Computed values

1. HgCd₅Se₂Te₄ (P3m1, trigonal): TM atomic volume 32 Å³ per atom
2. ordered AuMg₀.₅Zn₀.₅ (P4/mmm, tetragonal): HSE06 atomic volume 17 Å³ per atom
3. rock-salt SrO (Fm3̄m, cubic), uniaxially strained by +1% along [110]: SG4 atomic volume 17 Å³ per atom [experimental value: unstrained SrO (Fm-3m): volume = 17.18 Å³/atom (diffraction)]
4. NiRh₅ (P6̄m2, hexagonal): vdW-DF-cx atomic volume 13 Å³ per atom
5. Zr6PdIn (Pm-3): SCAN+rVV10 atomic volume 21 Å³ per atom
6. CaAg₂ (Imma, orthorhombic), under biaxial strain of +1.5% in the (010) plane: BEEF-vdW atomic volume 25 Å³ per atom [experimental value: unstrained CaAg2 (Imma): volume = 23.05 Å³/atom (diffraction)]
7. Co₂AlSi₂ (P3̄m1, trigonal), under biaxial strain of +1.5% in the (101̄0) plane: r2SCAN atomic volume 12 Å³ per atom
8. Mg₅ZnO₆ (P6̄m2, hexagonal), under biaxial strain of +2% in the (112̄0) plane: PET-OMAD-S (machine-learned potential) atomic volume 11 Å³ per atom
9. Sc3PdGa5 (P-62m): MS-B86bl atomic volume 18 Å³ per atom
10. ScNiAl (P6₃/mmc, hexagonal): PET-OMat-S (machine-learned potential) atomic volume 16 Å³ per atom
11. Ti₂CuAg₃ (P6̄m2, hexagonal): HISS atomic volume 16 Å³ per atom
12. B2 CsI, pressure: 0.5 GPa: SCAN atomic volume 47 Å³ per atom [experimental value: CsI (Pm-3m) at ambient pressure: volume = 47.62 Å³/atom (diffraction)]
13. zinc-blende InN: PET-MAD-S 1.6+D3(BJ) (machine-learned potential) atomic volume 15 Å³ per atom [experimental value: InN (P63mc): volume = 15.39 Å³/atom (diffraction)]
14. MgCd₂Sn (P4/mmm, tetragonal): rSCAN atomic volume 23 Å³ per atom
15. ferroelectric LiTaO3 (R3c), +1.5% uniaxial strain along [0001]: r2SCAN atomic volume 11 Å³ per atom [experimental value: unstrained LiTaO3 (R3c): volume = 10.56 Å³/atom (diffraction)]
16. K₂TlAsCl₆ (R3, rhombohedral): optB88-vdW atomic volume 31 Å³ per atom
17. Cs2PdH2 (I4/mmm): r2SCAN+SOC atomic volume 27 Å³ per atom
18. Hf₃N₄ (C2/m, monoclinic): PBEsol atomic volume 13 Å³ per atom [experimental value: Hf3N4 (I-43d): volume = 10.75 Å³/atom (diffraction)]
19. Ti4AuCu (P4/mmm): PBEsol atomic volume 16 Å³ per atom
20. ScHf₃Ti₂ (Amm2, orthorhombic): PET-OMAD-S (machine-learned potential) atomic volume 20 Å³ per atom
21. Ca₂CdAl₇ (P4mm, tetragonal): LDA atomic volume 20 Å³ per atom
22. Te₄O₉ (R3̄, rhombohedral): r2SCAN+D3(BJ) atomic volume 14 Å³ per atom [experimental value: volume = 13.97 Å³/atom (diffraction)]
23. Au₄SiP (R3̄m, rhombohedral): PBEsol atomic volume 18 Å³ per atom
24. In₂AlN₃ (I4̄m2, tetragonal), under biaxial strain of +0.75% in the (001) plane: r2SCAN atomic volume 14 Å³ per atom
25. Lu2Cl3I3 (P-6): r2SCAN atomic volume 36 Å³ per atom
26. GeSi₁₀C (P3m1, trigonal), under biaxial strain of -3% in the (0001) plane: GFN1-xTB (tight binding) atomic volume 19 Å³ per atom
27. ScAuAg (I4mm, tetragonal), uniaxially strained by +2% along [110]: PET-MAD-S 1.6 (machine-learned potential) atomic volume 19 Å³ per atom
28. PbMg₄Te₃Se₂ (C2/m, monoclinic): r2SCAN atomic volume 26 Å³ per atom
29. GeAlSbSe (P3m1, trigonal): PBEsol+D3(BJ) atomic volume 25 Å³ per atom
30. Fr₂MoAgI₆ (Fm3̄m, cubic): HSE06 atomic volume 41 Å³ per atom
31. chalcopyrite In₀.₅Ga₀.₅P (I4̄2d, tetragonal): SCAN+rVV10 atomic volume 23 Å³ per atom
32. HfPdIn (P63/mmc): PBEsol atomic volume 18 Å³ per atom